Li6Be3(BO3)4 (P-1): calculated and measured properties

Volume. Calculations give 8.53 Å³/atom with r2SCAN meta-GGA. Measurements give 8.62 Å³/atom (293 K, diffraction).